Simulation summary

Calculations on Ca3Sb2 in P-3m1, no. 164 with HSE06@PBE yield a calculated E_g (direct) of 1.619 eV. With DFT (r2SCAN), we obtain for zinc-blende SiC (+3% uniaxial strain along [111]) a calculated E_g (direct) of 4.836 eV. Experiment gives unstrained SiC (cubic, F-43m) a smallest direct gap of 6.0 eV (300 K). With GW (G0W0 from PBE), we obtain for CsI in Fm-3m, no. 225 a calculated E_g (direct) of 6.179 eV. Experiment gives CsI (B2 (CsCl type), Pm-3m) a band gap of 6.4 eV (at zero pressure). With PBEsol+D3(BJ), we obtain for BN in F-43m, no. 216 a calculated E_g (direct) of 8.747 eV. Experimentally, BN (hexagonal (h-BN), P63/mmc) has a smallest direct gap of 6.4 eV (film, 300 K, photocurrent spectroscopy). Calculations on galena (PbS) in Fm-3m (-1.5% biaxial strain in the (001) plane) with DFT-PBEsol (remark: doubtful: the gap is so narrow that the bands may be crossed or inverted) yield a calculated E_g (direct) of 0.080 eV. In experiments on unstrained PbS (rocksalt, Fm-3m), the smallest direct gap is 0.41 eV (300 K, direct). With DFT-PBEsol, we obtain for antifluorite Rb2S in Fm-3m, no. 225 (at 4 GPa) a calculated E_g (direct) of 3.014 eV. With GW (G0W0 from PBE), we obtain for A-La2O3 (+1% uniaxial strain along [11-20]) a calculated E_g (direct) of 5.487 eV. Measurements on La2O3 (C-form, Ia-3) find an optical gap of 5.6 eV (film, onset of strong absorption, UV absorption edge). With DFT-PBEsol, we obtain for Sc2AlN3 in Immm, no. 71 a calculated E_g (direct) of 1.536 eV.